Q: What does PET-OMat-S (machine-learned potential) give for TaRu$_{2}$RhAl$_{2}$ (P4mm, No. 99)?
A: The bulk modulus K is 202 GPa.

Task: estimate the PET-MAD-S 1.6+D3(BJ) (machine-learned potential) result for SiGeTe2I2 (P-1).
Answer: bulk modulus K 15 GPa

Task: estimate the DFT (PBEsol) result for Li$_{8}$PoTe$_{3}$ (Pm-3m, No. 221).
Answer: bulk modulus K 26 GPa

Q: What does HISS give for Pt$_{3}$Hg$_{2}$ (P-3m1, No. 164)?
A: The bulk modulus K is 178 GPa.

Q: What does DFT (PBEsol) give for AlLa$_{3}$Y$_{2}$ (P4/mmm, No. 123)?
A: The bulk modulus K is 38 GPa.

Q: What does DFT (PBEsol) give for ordered CuGa$_{0.5}$Al$_{0.5}$Se$_{0.5}$S$_{1.5}$ (P1, No. 1)?
A: The bulk modulus K is 85 GPa.

Task: estimate the r2SCAN meta-GGA result for InAl3P3As (Pmm2).
Answer: bulk modulus K 81 GPa

Q: What does r2SCAN+rVV10 give for Sn4Te5S (C2/m)?
A: The bulk modulus K is 33 GPa.

Task: estimate the DFT (PBEsol) result for SrLa2 (I4/mmm).
Answer: bulk modulus K 21 GPa

Q: What does PET-OMat-S (machine-learned potential) give for Y$_{3}$PS$_{2}$ (P-3m1, No. 164)?
A: The bulk modulus K is 88 GPa.

Q: What does BEEF-vdW give for TiV2Mo (Fm-3m)?
A: The bulk modulus K is 178 GPa.

Task: estimate the DFT (PBEsol) result for TiTaC (I41md).
Answer: bulk modulus K 205 GPa

Task: estimate the DFT (PBEsol) result for CaLa2Al2 (Cmmm).
Answer: bulk modulus K 31 GPa

Q: What does DFT (PBEsol) give for Cu2ZnGeSe2Te2 (Fmm2)?
A: The bulk modulus K is 62 GPa.

Q: What does SevenNet-l3i5 (machine-learned potential) give for Ti3NbCN3 (P4/mmm)?
A: The bulk modulus K is 279 GPa.

Q: What does DFT (PBEsol) give for Cd2Zn2SeTe3 (R3m)?
A: The bulk modulus K is 48 GPa.

Q: What does DFT (PBEsol) give for ZrIr$_{2}$Ga (I4/mmm, No. 139)?
A: The bulk modulus K is 230 GPa.

Task: estimate the DFT (PBEsol) result for HfSi (Fm-3m, No. 225).
Answer: bulk modulus K 128 GPa

Q: What does SevenNet-l3i5 (machine-learned potential) give for Zr$_{6}$AgGa (Pm-3, No. 200)?
A: The bulk modulus K is 92 GPa.

Experiment gives ScF3 (Pm-3m) a bulk modulus of 60 GPa (powder, high-pressure diffraction in silicone oil).
Task: estimate the DFT (PBEsol) result for rhombohedral ScF$_{3}$ (R-3c, No. 167).
Answer: bulk modulus K 29 GPa

Task: estimate the PET-OMAD-S (machine-learned potential) result for MgAl$_{2}$Se$_{4}$ (I-42m, No. 121).
Answer: bulk modulus K 38 GPa

Q: What does SevenNet-0 (machine-learned potential) give for SrGaB$_{2}$S$_{3}$O$_{3}$ (P1, No. 1) (remark: doubtful: it relaxed to a cell whose proportions differ from the given one's by over 8%)?
A: The bulk modulus K is 54 GPa.

Task: estimate the DFT (PBEsol) result for ordered AlP$_{0.4}$As$_{0.2}$Sb$_{0.4}$ (R3m, No. 160).
Answer: bulk modulus K 67 GPa

Q: What does DFT (PBEsol) give for YTiN2 (R-3m)?
A: The bulk modulus K is 225 GPa.

Q: What does HSE06 hybrid DFT give for ordered Hf$_{0.5}$Zr$_{1.5}$Pt (P4mm, No. 99)?
A: The bulk modulus K is 150 GPa.

Q: What does PET-OMat-S (machine-learned potential) give for Sc2NbVO7 (Cm)?
A: The bulk modulus K is 117 GPa.

Task: estimate the PET-MAD-S 1.6 (machine-learned potential) result for ZrGaInAl (Pmmm, No. 47) (remark: doubtful: it relaxed to a cell whose proportions differ from the given one's by over 8%).
Answer: bulk modulus K 85 GPa

Task: estimate the MACE-MPA-0 (machine-learned potential) result for Pb$_{3}$SnO (Pm-3m, No. 221).
Answer: bulk modulus K 64 GPa

Task: estimate the PET-OMAD-S (machine-learned potential) result for GeHf3O8 (P2/m).
Answer: bulk modulus K 216 GPa

Task: estimate the PET-OMAD-S (machine-learned potential) result for RuIr (P4/mmm, No. 123).
Answer: bulk modulus K 345 GPa

Task: estimate the SevenNet-0 (machine-learned potential) result for ordered CaLaAgSe$_{0.5}$S$_{2.5}$ (Cm, No. 8).
Answer: bulk modulus K 47 GPa

Task: estimate the HSE06 hybrid DFT result for VFeF$_{6}$ (R-3, No. 148).
Answer: bulk modulus K 24 GPa